Calculated properties

[HSE06] La3Au2 [I4/mmm] (remark: doubtful: it relaxed to a cell whose proportions differ from the given one's by over 8%): theoretical band gap E_g = 0.00 eV
[CAM-B3LYP] Mg2GeO4 [C2/m]: theoretical band gap E_g = 8.11 eV [expt.: Mg2GeO4 (spinel, Fd-3m): optical gap 5.1 eV (film, spectroscopic ellipsometry)]
[HSE06+D3] β-TeO2 [Pbca, #61], -1.5% biaxial strain in the (001) plane: theoretical band gap E_g = 3.40 eV [expt.: unstrained TeO2 (Pbca): optical gap 3.7 eV (optical absorption)]
[HSE06] La6In3PSe2 [C2/m, #12]: theoretical band gap E_g = 0.00 eV
[LC-ωPBE] O [P41212], at 2 GPa: theoretical band gap E_g = 9.26 eV
[SOGGA] Hf2V2SSe7 [P3m1]: theoretical band gap E_g = 0.00 eV
[HISS] Nb6NiBi2 [P-62m, #189]: theoretical band gap E_g = 0.00 eV
[HSE06] Os4Rh5 [I4/mmm, #139]: theoretical band gap E_g = 0.00 eV
[HSEsol] CaNi2AlIn [I-4m2, #119]: theoretical band gap E_g = 0.00 eV
[DD-PBE0] CdS2O7 [P-1, #2]: theoretical band gap E_g = 8.82 eV
[evGW@r2SCAN] Mg2CdZnO4 [P3m1, #156], +2.4% biaxial strain in the (0001) plane: theoretical band gap E_g = 2.95 eV
[HSE06] Pb5S2SeTe2 [R-3m, #166]: theoretical band gap E_g = 0.94 eV